## V2Fe3Sn3 in Pmmm
PBEsol+DMFT results
theoretical band gap: 0.00 eV

## W3Pt in Pm-3n, ε_biax = +2% in the (001) plane
GGA-PBEsol results
volume: 16.0 Å³/atom

## C8H8BrNO2 in P21, +4.5% shear strain between [100] and [010]
rVV10 results
remark: doubtful: the cell isn't fully relaxed
mean electron mass: 5.43 m_e

## Pb3ZrTiSnO9 in Cm
r²SCAN results
theoretical smallest direct gap: 3.358 eV

## Zn3Se2Te in I-4m2
Stillinger-Weber (force field) results
bulk modulus: 74 GPa

## Hf2GaN in P63/mmc
HSE results
density of states within about 0.2 eV of the Fermi level: 0.256 states/eV per atom

## InAl4As4Sb in I-4m2, +0.8% biaxial strain in the (001) plane
TASK results
mean electron mass: 0.19 m_e

## Cu4HfZrSe6 in Pm, [010] axis strained uniaxially by -0.8%
rev-vdW-DF2 results
theoretical smallest direct gap: 0.286 eV

## TiNbAl6 in C2/m
r²SCAN results
density of states within about 0.2 eV of the Fermi level: 0.315 states/eV per atom

## Sr2CoVO6 in Fm-3m
HSE12 results
theoretical band gap: 3.15 eV

## SrCaMg4O6 in C2/m, +1% biaxial strain in the (001) plane
HSE06+BSE results
refractive index at 589 nm with excitons: 1.935

## S in P3221, ε_biax = +3% in the (11-20) plane
HSE06+D3 results
volume: 28.0 Å³/atom
lab value: unstrained S (Fddd): volume 25.32 Å³/atom (diffraction)

## C6H16O14 in P-1, 0.5 GPa
GW (G₀W₀@HSE06) results
theoretical band gap: 8.53 eV

## BaMg6Li2Au2 in Amm2
r²SCAN results
density: 4.460 g/cm³
mean distance to the nearest neighbour: 2.831 Å
lattice constant a: 4.477 Å
lattice constant b: 8.105 Å
lattice constant c: 14.18 Å
mean distance from the Li site to its 8 nearest neighbours: 2.967 Å

## In2TaNbO8 in P2, +2.4% equibiaxial strain in (010), other strain components zero
HSE06@PBE results
theoretical smallest direct gap: 5.107 eV

## W2SSe2Te in P3m1, ε_biax = +1.6% in the (0001) plane
HSE06+D3 results
theoretical smallest direct gap: 1.039 eV
energy relative to the unstrained cell: 7.470 meV/atom
mean in-plane stress, positive in tension: 3.654 GPa